First-principles data

With PBEsol, at 300 K with vibrations, we obtain for La₃Si₂As₂ [R3̄m, #166] a vibrationally corrected PBEsol equilibrium volume at room temperature of 25.41 Å³/atom.

Calculations on inverse spinel magnesium orthostannate [Imma, #74] with DFT-r2SCAN yield an energy separation to the next band at the valence band maximum of 0.04 eV, a minimum interband spacing to the next-higher band over near-edge electron states of 2.38 eV, a minimum splitting between the top two valence bands near the VBM of 0.00 eV, a magnitude of the exchange splitting of the conduction band edge of 0.00 eV and an abs(Ev↑ − Ev↓) of 0.00 eV.

With r2SCAN, from the optical spectrum, we obtain for ScFeCoSi₂ [I4̄m2, #119] a plasma frequency of the conduction electrons of 4.43 eV.

With PET-OMat, Reuss's bound at 300 K (on a structure that the potential relaxed and DFT didn't), we obtain for NiCoMn₂O₆ [R3, #146] a Reuss-averaged bulk modulus BR at room temperature (ML potential) of 157 GPa.

With r2SCAN+rVV10, we obtain for VO₂F (vanadium dioxyfluoride) [Cc, #9] (no spin) a formation energy of -2.6 eV atom⁻¹.

Calculations on KMgSb [P4/nmm, #129] (temperature: 300, grain: 50) with DFT-r2SCAN yield a phonon thermal conductivity κph in the direction where it is highest, from the Boltzmann equation with r2SCAN at room temperature of 4.90 W/mK, an average lattice thermal conductivity κL at room temperature without isotope scattering (Boltzmann transport equation, r2SCAN) of 3.86 W/mK, a r2SCAN BTE 4ph share of heat-carrying phonon scattering at room temperature of 11 %, a Λ at κ_cum/κL = 0.5 (r2SCAN phonon BTE, 300 K) of 29.0 nm and a fraction of bulk lattice thermal conductivity retained at a grain size of 50 nm at room temperature (r2SCAN) of 60 %.

Calculations on gamma-glycine (C₂H₅O₂N) with r2SCAN+D4 yield a V/N of 8 Å³/atom. In the lab, it shows a volume of 7.79 Å³/atom (173 K, diffraction).

Calculations on B19 NbPt with DFT-r2SCAN yield a largest site-resolved magnetic moment of 0.39 μB, a saturation magnetisation μ_0M_s of 0.00 T, a Fermi-level spin polarization magnitude of 0.0 % and an energy of the lowest non-ferromagnetic order relative to the ferromagnetic state of -5 meV per magnetic atom.

With r2SCAN+rVV10, we obtain for TlAlTe₂ [I4̄2d, #122] a calculated density of 6.00 g cm⁻³, a decomposition energy (negative if stable) of 84 meV atom⁻¹ and a cohesive energy (E_coh) of 3.24 eV atom⁻¹.

Calculations on SrCdGe₂O₆ [R3, #146] with DFT-HSE06 yield a V/N of 12 Å³/atom.

With DFT-r2SCAN, we obtain for Cu₅P₂ [Ibam, #72] a V/N of 12 Å³/atom.

Calculations on CaLaNSe [R3m, #160] with DFT-r2SCAN yield a formation energy of -1.8 eV atom⁻¹.

Calculations on LuPdAs [Pnma, #62] with a learned potential, quasi-harmonic to first order, on a structure that the potential relaxed and DFT didn't yield a thermal expansion coefficient along the c axis at room temperature from a machine-learned potential of 11.3 ppm/K.

With DFT-r2SCAN, we obtain for cubic perovskite potassium bismuthate a V/N of 15 Å³/atom.

With DD-r2SCANH with spin-orbit coupling, we obtain for Cs2SnF6 [P-3m1] a calculated bandgap of 11.6 eV.

With DFT-r2SCAN, we obtain for Cs₂LiVS₄ [Fddd, #70] a r2SCAN electronic dielectric constant of 3.68.